## CGe<sub>3</sub>Sn<sub>4</sub> in No. 115
r²SCAN results
remark: without LO-TO splitting
highest zone-center phonon: 430 cm-1

## Al<sub>4</sub>AsPSb<sub>2</sub> in No. 8
GGA-PBEsol results
longitudinal speed of sound in a polycrystal: 5.376 km/s
transverse speed of sound in a polycrystal: 3.014 km/s
elastic Debye temperature: 340.5 K

## TaRuSi in Cmcm
r²SCAN results
formation energy: -0.57 eV/atom

## CdO in No. 160
r²SCAN results
volume: 16.5 Å³/atom
measured: CdO (Fm-3m): volume 12.94 Å³/atom (diffraction)